## rocksalt CoO [#225]
B3LYP results
theoretical band gap: 3.62 eV

## C15 NbCr2
r2SCAN results
a-axis length: 6.914 Å
experiment: a = 6.99 Å